SevenNet-0 (machine-learned potential) run on face-centered cubic cobalt finished: V/N = 11 Å^3/atom; vs measured: volume = 11.17 Å³/atom (diffraction)
GGA-PBEsol run on ordered Hf0.125Ti0.875Si (space group Pm), [010] axis strained uniaxially by +0.5% finished: V/N = 15 Å^3/atom
GGA-PBEsol run on GaIn5As6 (space group Pmm2) finished: V/N = 27 Å^3/atom
GGA-PBE run on CNi2Ta2Ti2 (space group I-4m2) finished: V/N = 14 Å^3/atom
GGA-PBEsol run on zinc-blende ScN (space group F-43m) finished: V/N = 14 Å^3/atom; vs measured: ScN (Fm-3m): volume = 10.94 Å³/atom (diffraction)
GGA-PBE run on ordered Na0.6Li0.4F (space group I4/mmm) finished: V/N = 12 Å^3/atom
r²SCAN+rVV10 run on MoSe3TeZr (space group P3m1), (0001) biaxial strain, ε = -2.4% finished: V/N = 23 Å^3/atom
GGA-PBEsol run on ordered Sn0.5Ge0.5TiO4 (space group Pmmm), [001] axis strained uniaxially by +1.6% finished: V/N = 11 Å^3/atom
GGA-PBE run on zincblende gallium antimonide, (111) biaxial strain, ε = -4.5% finished: V/N = 28 Å^3/atom
GGA-PBEsol run on wurtzite indium arsenide finished: V/N = 28 Å^3/atom; vs measured: InAs (F-43m): volume = 27.79 Å³/atom (diffraction)
r2SCAN meta-GGA run on Cl2CsCu (space group Cmcm) finished: V/N = 27 Å^3/atom
rigid-ion Morse (force field) run on ordered Sr0.5Ca0.5TiO3 (space group Cmmm), (001) biaxial strain, ε = +2% finished: V/N = 12 Å^3/atom
DFT-LDA run on GeSb2Se4 (space group I-4m2), at 6 GPa finished: V/N = 23 Å^3/atom
r2SCAN meta-GGA run on ZB gallium arsenide finished: V/N = 23 Å^3/atom; vs measured: volume = 22.59 Å³/atom (diffraction)
rev-vdW-DF2 run on MnNiTe2 (space group R3m) finished: V/N = 23 Å^3/atom
GGA-PBE run on CrFeGa2 (space group P4/mmm), [110] axis strained uniaxially by +0.8% finished: V/N = 13 Å^3/atom
PET-OMAD-S+D3(BJ) (machine-learned potential) run on hexagonal CdH2O2, (0001) biaxial strain, ε = -1.6% finished: V/N = 9 Å^3/atom; vs measured: unstrained CdH2O2 (Cm): volume = 9.85 Å³/atom (diffraction)
r2SCAN meta-GGA run on MoN2Zr (space group P-6m2) finished: V/N = 13 Å^3/atom
GGA-PBEsol run on Si (space group Pm-3m) finished: V/N = 16 Å^3/atom; vs measured: Si (Fd-3m): volume = 20.02 Å³/atom (298 K, diffraction)
GGA-PBE run on NbO6Pb2Sn (space group P4/mmm), at 2.5 GPa finished: V/N = 14 Å^3/atom
PET-OMAD-S (machine-learned potential) run on Al2PAs (space group P3m1) finished: V/N = 22 Å^3/atom
PET-MAD-S 1.6 (machine-learned potential) run on ordered Ta0.5Nb0.5Ru3 (space group P4/mmm), (001) biaxial strain, ε = -1.6% finished: V/N = 14 Å^3/atom
r²SCAN+rVV10 run on Li3Ni3O8Ru (space group R-3m) finished: V/N = 9 Å^3/atom
MACE-MPA-0 (machine-learned potential) run on Li2Mg2O5Sr2 (space group P-3m1) finished: V/N = 12 Å^3/atom
PET-MAD-S 1.6 (machine-learned potential) run on BGa2InN4 (space group P3m1) finished: V/N = 11 Å^3/atom
GGA-PBE run on ordered AgGa0.5Al0.5O2 (space group P-6m2), (10-10) biaxial strain, ε = +1.6% finished: V/N = 12 Å^3/atom
rev-vdW-DF2 run on W4Se3Te5 (space group P3m1), -0.8% biaxial strain in the (0001) plane finished: V/N = 23 Å^3/atom
PET-OMAD-S (machine-learned potential) run on ordered CdS0.5Te0.5 (space group P-4m2) finished: V/N = 29 Å^3/atom
GGA-PBEsol run on As3CNb4 (space group Pmmm) finished: V/N = 16 Å^3/atom
GGA-PBE run on In2AsSb (space group P-4m2), -1.5% biaxial strain in the (100) plane finished: V/N = 32 Å^3/atom
GGA-PBEsol run on LaPt4Si4Y (space group Cmmm) finished: V/N = 18 Å^3/atom
DFT-LDA run on Fe2O6SnSr (space group P4/mmm), at 8 GPa finished: V/N = 10 Å^3/atom